First-principles data

| Formula | Symmetry | System | Functional | Remark | Result | experiment |
|---|---|---|---|---|---|---|
| La₆MoO₁₂ | No. 148 | 6 GPa | HSEsol | - | computed smallest direct gap 3.676 eV | - |
| MgGa2GeN4 | I-42m | - | DD-PBE0 | - | computed smallest direct gap 3.550 eV | - |
| SrZnC₂O₆ | No. 148 | +0.75% biaxial strain parallel to (10-10) | BEEF-vdW | - | computed smallest direct gap 4.535 eV | - |
| CsCdP | P4/nmm | - | DD-r²SCANH | - | computed smallest direct gap 1.369 eV | - |
| HgMg3Se3Te | P3m1 | -1.2% biaxial strain in the (11-20) plane | hybrid DFT (HSE06) | - | computed smallest direct gap 1.298 eV; energy relative to the unstrained cell 1.630 meV/atom; mean in-plane stress, positive in tension -0.744 GPa | - |
| Ba₃SrTa₂O₉ | No. 164 | -1.2% biaxial strain parallel to (10-10) | rev-vdW-DF2 | - | computed smallest direct gap 3.609 eV | - |
| Cu₂SnTe₃ | No. 44 | +2% biaxial strain parallel to (010) | hybrid DFT (HSE06) | doubtful | computed smallest direct gap 0.258 eV | - |
| SbAsS₂F₂ | No. 31 | - | HSE06+D3(BJ) | - | computed smallest direct gap 2.140 eV; hole mass (harmonic mean over directions) 0.969 m_e | - |
| Li6S2Se | I4/mmm | - | HISS | - | computed smallest direct gap 4.741 eV | - |
| In2GaPAs2 | Imm2 | - | GW (G₀W₀@r²SCAN) | - | computed smallest direct gap 0.850 eV | - |
| NaLa2TaO6 | P21/c | -1.6% biaxial strain in the (010) plane | HSE12s+SOC | - | computed smallest direct gap 6.129 eV; energy relative to the unstrained cell 3.933 meV/atom; mean in-plane stress, positive in tension -2.944 GPa | - |
| BaIn2P2 | R-3m | - | r²SCANh | - | computed smallest direct gap 0.763 eV | - |
| B₇NP₆ | No. 119 | -2.4% [001] uniaxial strain | B3PW91 | - | computed smallest direct gap 1.713 eV | - |
| K₃Na₆As₂P | No. 71 | -3% biaxial strain parallel to (010) | r²SCAN-L | - | computed smallest direct gap 1.210 eV | - |
| MgPb₄S₅ | No. 71 | - | DFT (LDA) | - | computed smallest direct gap 0.580 eV | - |
| MgB₂C₂ | No. 58 | - | HISS | - | computed smallest direct gap 3.086 eV | - |
| delafossite copper gallium oxide | No. 166 | 2.5 GPa | DFT-PBEsol | - | computed smallest direct gap 1.739 eV | CuGaO2 (Pna21) at ambient pressure: band gap 1.47 eV (powder, diffuse reflectance absorption edge) |
| vacancy-ordered double perovskite rubidium hexachlorostannate | - | - | DFT (LDA) | - | computed smallest direct gap 2.149 eV | optical gap 4.42 eV (powder, diffuse reflectance) |
| Li2InGaSe4 | I-4 | at 3 GPa | B3LYP | - | computed smallest direct gap 3.194 eV | - |
| PbBiO₂F | No. 11 | - | hybrid DFT (HSE06) | - | computed smallest direct gap 3.410 eV | - |
| Al2B3N5 | I-4m2 | - | AM05 | - | computed smallest direct gap 3.172 eV | - |
| Ti₂SnGeO₈ | No. 65 | constrained to the Hf₂SnGeO₈ lattice | DFT-PBEsol | - | computed smallest direct gap 1.140 eV | - |
| In2GaAlP4 | Cm | - | GW (G₀W₀@HSE06) | - | computed smallest direct gap 2.171 eV | - |
| KNaYScTe₄ | No. 10 | - | hybrid DFT (HSE06) | - | computed smallest direct gap 1.748 eV | - |